{"formula": "BaSrAuBi", "sg": "F-43m", "xc": "r²SCAN", "electron effective mass [m_0]": 0.15}
{"formula": "orthorhombic AgLiS", "sg": "Cmme, orthorhombic", "xc": "r²SCAN", "V/N [Å3/atom]": 19.0}
{"formula": "MgTaCo2", "sg": "P4/mmm", "xc": "MACE-MPA-0 (machine-learned potential)", "isotropic shear modulus μ (Hill approximation) [GPa]": 67.27, "aggregate Young's modulus Y (VRH) [GPa]": 170.7, "stiffness matrix element C11 [GPa]": 232.9, "stiffness matrix element C12 [GPa]": 104.2, "stiffness matrix element C13 [GPa]": 69.42, "stiffness matrix element C33 [GPa]": 174.8}
{"formula": "tetragonal CuLaO", "sg": "P4/nmm, tetragonal", "xc": "PBEsol", "lowest zone-center optical phonon frequency (negative if imaginary) [cm^-1]": -48.36}
{"formula": "tetragonal AlRu2Sc3", "sg": "P4/mmm, tetragonal", "xc": "HSE06", "ΔH_f [eV atom⁻¹]": -0.75}
{"formula": "Ca2SnS3", "sg": "P-3m1", "xc": "PBEsol", "remark": "without LO-TO splitting", "top zone-centre optical mode [cm^-1]": 297}
{"formula": "rock salt InSe", "sg": "Fm-3m, cubic", "case": "ε_biax = +1.5% in the (001) plane", "xc": "optB88-vdW", "remark": "doubtful: the k-mesh, or the interpolation on it, may be too coarse; without LO-TO splitting", "top zone-centre optical mode [cm^-1]": 113, "experiment": "unstrained InSe (gamma (layered), R3m): highest zone-centre phonon = 227 cm⁻¹ (Raman)"}
{"formula": "orthorhombic O4ScW", "sg": "Cmmm, orthorhombic", "case": "with the lattice vectors of DyWO4", "xc": "PBEsol", "mean nearest-neighbour (NN) spacing [angstrom]": 2.031, "mean bond length between the Sc site and its 6 nearest neighbours [angstrom]": 2.203}
{"formula": "BaSrAl3GaO8", "sg": "P3", "xc": "HSE06", "remark": "doubtful: it includes the strain energy of another functional's geometry", "BaSrAl4O8–BaSrGa4O8 mixing energy (P-31m endmembers as reference) [meV/atom]": 1.160}
{"formula": "cubic AuInLi2", "sg": "F-43m, cubic", "xc": "HISS", "V/N [Å3/atom]": 17.0, "experiment": "volume = 16.90 Å³/atom (diffraction)"}
{"formula": "orthorhombic IrRu3", "sg": "Cmmm, orthorhombic", "xc": "LDA", "DOS within ~0.2 eV of E_F [states/eV per atom]": 0.900, "Fermi velocity averaged over the Fermi surface [10⁵ m/s]": 6.707}
{"formula": "tetragonal In4Rb", "sg": "I4/mmm, tetragonal", "xc": "HSE06", "remark": "without LO-TO splitting", "top zone-centre optical mode [cm^-1]": 152}
{"formula": "Zr2AgGa", "sg": "P4/mmm", "xc": "PBEsol", "B_0 [GPa]": 118}
{"formula": "tetragonal BeHgTe4Zn2", "sg": "P-42m, tetragonal", "xc": "LDA", "m_h* (harmonic average over directions) [m_0]": 0.166}
{"formula": "AlB2Cr2 MAB phase", "xc": "PET-OMat-S (machine-learned potential)", "Γ-point frequency of the computational cell's topmost phonon branch [cm^-1]": 883.5}
{"formula": "monoclinic Al2AsInPSb", "sg": "C2, monoclinic", "xc": "optB88-vdW", "electron effective mass [m_0]": 0.08}